| crystal | symmetry | system | theory | result | expt. |
|---|---|---|---|---|---|
| hcp elemental lithium | - | under uniaxial strain of -2% in the [11-20] direction | PBE | volume 20.0 Å³/atom | unstrained Li (P63/mmc): volume 21.34 Å³/atom (78 K, diffraction) |
| tetragonal ordered W0.5Mo0.5O3 | P4cc | - | PBEsol | lowest optical phonon at the zone centre (negative if imaginary) -189.0 cm⁻¹ | - |